Calculated properties

kotulskite (PdTe); r2SCAN; average volume per atom 22 Å³/atom; vs expt.: volume 21.17 Å³/atom (diffraction)
orthorhombic Sn2WV (Cmmm); r2SCAN; average volume per atom 21 Å³/atom
rhombohedral OsCrCo2O6 (R-3); r2SCAN+U; average volume per atom 10 Å³/atom
orthorhombic Ta2ZrGe3 (Pbcm); r2SCAN; average volume per atom 17 Å³/atom
MoFeSi (Cmcm); r2SCAN; average volume per atom 12 Å³/atom
monoclinic InGe3N3 (C2/c); r2SCAN; average volume per atom 18 Å³/atom
ZrFe2Cu (P-4m2); r2SCAN; average volume per atom 14 Å³/atom
orthorhombic FeMnGe (Pnma); r2SCAN; average volume per atom 13 Å³/atom
triclinic GeSi2Te5 (P-1); r2SCAN+rVV10; average volume per atom 34 Å³/atom
HfGeS (P4/nmm); r2SCAN; average volume per atom 17 Å³/atom; vs expt.: volume 17.25 Å³/atom (diffraction)
rhombohedral C5HB2N2 (R-3m); r2SCAN+rVV10; average volume per atom 7 Å³/atom
Na2NiAlO4 (Imma); r2SCAN; average volume per atom 9 Å³/atom